Calculated properties

matlockite-type BaFBr (space group P4/nmm)
functional: PET-OMat-S+D3(BJ) (machine-learned potential)
V/N: 26 Å³/atom
experimental value: volume = 25.20 Å³/atom (diffraction)

tetragonal SrSi2
functional: DFT-PBE
bulk elastic modulus: 53 GPa
experimental value: SrSi2 (SrSi2 type, P4332): bulk modulus = 50.3 GPa

hexagonal close-packed Rh, +0.5% uniaxial strain along [0001]
functional: MEAM (force field)
E(ε) − E(0): 0.531 meV per atom
σ_uniaxial (tensile > 0): 2.417 GPa

intermetallic ZrCuHg2 (space group F-43m), +2% biaxial strain in the (001) plane
functional: DFT-PBE
electronic DOS in a window of about ±0.2 eV centered on the Fermi energy: 0.438 states/eV per atom
mean Fermi velocity ⟨vF⟩: 5.338 10⁵ m/s
E(ε) − E(0): 1.846 meV per atom
mean biaxial stress (tension positive): 0.996 GPa

ordered AlP0.5As0.5 (space group R3m)
functional: PET-OMAD-S (machine-learned potential)
bulk elastic modulus: 76 GPa

Ga3Al3As5Bi (space group P3m1)
functional: GFN1-xTB (tight binding)
V/N: 25 Å³/atom

LiAg3O2 (lithium silver oxide) (space group Ibam), +1.12% shear strain between [010] and [001]
functional: DFT-PBEsol
directional harmonic mean hole mass ⟨1/mh*⟩⁻¹: 0.488 m₀
E(ε) − E(0): 0.136 meV per atom
τ_shear: 0.285 GPa

L12 Pt3Zn (space group Pm-3m)
functional: AM05
remark: without LO-TO splitting
maximum zone-center phonon frequency (no LO-TO splitting): 206 cm^-1